Computed values

At the r2SCAN+rVV10 level, LuAgMgCl6 in P312 shows a volume of 24.4 Å³ per atom. At the r2SCAN meta-GGA level, Sc$_2$Hf$_3$Ti$_7$N$_{12}$ (scandium hafnium titanium nitride) in No. 65 shows a volume of 10.4 Å³ per atom. According to r2SCAN meta-GGA, TlTaF$_6$ (thallium tantalum fluoride) in No. 148 has a volume of 16.3 Å³ per atom. At the r2SCAN meta-GGA level, KGaSnO$_4$ (potassium gallium tin oxide) in No. 12 shows a volume of 14.8 Å³ per atom. At the r2SCAN+rVV10 level, SrAs (strontium arsenide) in No. 166 shows a volume of 30.6 Å³ per atom. At the r2SCAN meta-GGA level, (H$_3$O)LiSO$_4$ in No. 146 shows a volume of 11.9 Å³ per atom. At the r2SCAN+rVV10 level, YBr4O(ClO2) in Pc shows a volume of 22.8 Å³ per atom. At the r2SCAN+rVV10 level, Ba$_2$ZrSeS$_3$ in No. 71 shows a volume of 28.9 Å³ per atom. At the r2SCAN meta-GGA level, the Cs-Au compound Cs$_2$Au in No. 139 shows a volume of 59.8 Å³ per atom. According to r2SCAN meta-GGA, stillwellite-type lead borophosphate has a volume of 11.9 Å³ per atom. Experimentally, PbBPO5 (P3121) has a volume of 11.55 Å³/atom (diffraction). According to r2SCAN+rVV10, Ge$_2$P$_2$S$_6$ in No. 148 has a volume of 23.2 Å³ per atom. At the DFT (PBEsol) level, PdH in Fm-3m shows a volume of 8.4 Å³ per atom. In the lab, it shows a volume of 8.12 Å³/atom (diffraction). According to r2SCAN+rVV10, In$_3$AlSe$_6$ (indium aluminum selenide) in No. 8 has a volume of 27.1 Å³ per atom. According to r2SCAN meta-GGA, La2NiAgSn2 in P3m1 has a volume of 25.4 Å³ per atom. According to r2SCAN meta-GGA, Ca$_3$Tl$_8$O$_4$ (calcium thallium oxide) in No. 164 has a volume of 22.1 Å³ per atom. According to optB86b-vdW, HgCdO$_2$ (mercury cadmium oxide) in No. 12 has a volume of 16.2 Å³ per atom. As measured, it has a volume of 15.04 Å³/atom (diffraction). According to r2SCAN meta-GGA, BaHfSb$_2$S$_6$ in No. 146 has a volume of 27.5 Å³ per atom. At the r2SCAN meta-GGA level, β-lithium sulfate in No. 14 shows a volume of 11.7 Å³ per atom. Measurements on it find a volume of 11.70 Å³/atom (diffraction). At the r2SCAN+rVV10 level, CsBa2SnS4Cl in P21/c shows a volume of 30.7 Å³ per atom. As measured, it has a volume of 30.44 Å³/atom (153 K, diffraction). At the r2SCAN meta-GGA level, the Pt-Cd-Ga compound Pt$_3$CdGa$_2$ in No. 160 shows a volume of 16.8 Å³ per atom. At the r2SCAN meta-GGA level, Zr$_3$NbAsTe$_3$ in No. 187 shows a volume of 22.6 Å³ per atom. According to r2SCAN+rVV10, K$_2$Sn$_3$S$_6$ (potassium tin sulfide) in No. 12 has a volume of 26.3 Å³ per atom. At the r2SCAN meta-GGA level, Cs$_3$InSe$_3$ (cesium indium selenide) in No. 176 shows a volume of 48.9 Å³ per atom. According to r2SCAN+rVV10, GaSiS in No. 166 has a volume of 21.2 Å³ per atom.